DFT results

| formula | space group | system | method | remark | result | experiment |
|---|---|---|---|---|---|---|
| diamond-cubic elemental tin | - | at p = 1.5 GPa | optB88-vdW | - | volume per atom 35.8 Å³ per atom | Sn (Fd-3m) at ambient pressure: volume = 34.19 Å³/atom (diffraction) |
| monoclinic tantalum hemihydride | C2/m | - | r²SCAN | - | average DOS within approximately ±0.2 eV of the Fermi level 0.501 states/eV per atom; mean Fermi velocity ⟨v_F⟩ 5.622 10⁵ m/s | - |
| cubic Laves phase CaIr2 | - | - | vdW-DF-cx | - | formation energy -0.41 eV/atom | - |
| rhombohedral PbZnSeTe | R3m | - | PBE | - | m_e* 0.46 m_0 | - |
| orthorhombic VWSe4 | Cmmm | cell parameters taken from NbWSe4 | PBEsol | - | net magnetization 0.10 μB/atom | - |
| NaAuHg | P-6m2 | - | PBEsol | - | average DOS within approximately ±0.2 eV of the Fermi level 0.295 states/eV per atom; mean Fermi velocity ⟨v_F⟩ 9.651 10⁵ m/s | - |
| TaW7 | C2/m | -2.25% biaxial strain in the (001) plane | PBE | - | volume per atom 15.8 Å³ per atom | - |
| orthorhombic SrCaHf2O6 | Imm2 | - | r²SCAN | - | calculated bandgap 4.72 eV | - |
| trigonal cesium hexafluorotitanate(IV) | P-3m1 | +2.4% [1-100] uniaxial strain | r²SCAN | - | calculated minimum direct band gap 5.499 eV | - |
| rhombohedral Li2BiNbO6 | R3 | - | LDA | doubtful | m_h* (harmonic average over directions) 2.151 m_0 | - |
| tetragonal Pb2HfTiO6 | P4mm | - | PBE+U | - | m_e* 0.31 m_0 | - |
| trigonal Al3N2P | P3m1 | cell parameters taken from Ga3N2P | PBE | - | average DOS within approximately ±0.4 eV of the Fermi level 0.060 states/eV per atom | - |
| monoclinic Pt2Pd2GeSi3 | Pm | under biaxial strain of -3% in the (001) plane | PBEsol | - | average DOS within approximately ±0.2 eV of the Fermi level 0.282 states/eV per atom | - |
| cubic RbOs2Se6 | Fd-3m | - | MACE-MPA-0 (machine-learned potential) | - | lowest zone-center optical phonon frequency (negative if imaginary) -62.26 1/cm | - |
| tetragonal LiAuSb | P4/nmm | - | r²SCAN | - | average DOS within approximately ±0.4 eV of the Fermi level 0.455 states/eV per atom; ΔE relative to the F-43m configuration 121.4 meV/atom | - |
| hexagonal Zr3Si3N8 | P-6 | - | r²SCAN | doubtful | m_h* (harmonic average over directions) 3.354 m_0 | - |